DFT-r2SCAN predicts that KSiH$_{3}$ [R3m] has a volume per atom of 18.4 Å³/atom. In experiments on KSiH3 (Pnma), the volume is 16.26 Å³/atom (diffraction).

DFT-r2SCAN predicts that Lu$_{2}$RhIr [Amm2] has a ΔH$_{f}$ of -0.86 eV atom⁻¹.

r2SCAN+rVV10 gives Ca$_{2}$PtAuAs$_{2}$ [P$\bar{6}$m2] a ΔH$_{f}$ of -1.04 eV atom⁻¹.

DFT-r2SCAN gives GaPO$_{4}$ [Pnma] a net spin moment of 0.00 μB per atom.